Simulation summary

- ZrNbVMn (Pmma, no. 51), SL with (m, n) = (2, 2): MACE-MPA-0 (machine-learned potential) average volume per atom 16.2 Å³ per atom
- 1T-platinum diselenide (P-3m1, no. 164): BEEF-vdW (remark: doubtful: it relaxed to a cell whose proportions differ from the given one's by over 8%) average volume per atom 23.9 Å³ per atom; vs experiment: volume = 20.18 Å³/atom (diffraction)
- MnAg4ZnAl2 (P4/mmm, no. 123): PET-OMat-S (machine-learned potential) average volume per atom 16.3 Å³ per atom
- FeB-type zirconium monogermanide: r2SCAN+D3(BJ) average volume per atom 18.5 Å³ per atom